Calculated properties

At the r2SCANh level, Ag$_{5}$Cu$_{3}$S$_{4}$ (space group Pmm2, #25) shows a calculated E$_{g}$^dir of 1.11 eV, a crystal density of 6.13 g cm⁻³ and an E$_{hull}$ (compound itself excluded from the hull) of 28 meV per atom. According to r2SCAN meta-GGA, Mn$_{3}$Cr$_{2}$Se$_{6}$ (space group R$\bar{3}$, #148) has a calculated E$_{g}$^dir of 0.83 eV. According to r2SCAN+rVV10, KCrO$_{2}$(AsO$_{4}$) (space group P$\bar{1}$, #2) has a calculated E$_{g}$^dir of 1.77 eV. According to r2SCAN+U+rVV10, Ga(OH)$_{3}$ (space group Cc, #9) has a calculated E$_{g}$^dir of 4.84 eV. In experiments on FeCl3 (hexagonal, R-3), the density is 2.9 g/cm³ (298 K). At the HSE06+D3 level, FeCl3 (space group Imm2) shows a calculated E$_{g}$^dir of 3.38 eV and a crystal density of 2.54 g cm⁻³. At the HSE06+D3 level, ZnAl$_{2}$SiSb$_{4}$ (space group I$\bar{4}$2m, #121) shows a calculated E$_{g}$^dir of 1.58 eV and a crystal density of 4.83 g cm⁻³. At the rev-vdW-DF2 level, NaPO$_{2}$F$_{2}$ (space group P$\bar{4}$2$_{1}$m, #113) shows a calculated E$_{g}$^dir of 5.06 eV. As measured, RbPb2Br5 (I4/mcm) has an optical gap of 3.47 eV (polarized optical absorption edge). At the HSE06 hybrid DFT level, RbPb2Br5 (space group I4/mcm) shows a calculated E$_{g}$^dir of 3.96 eV.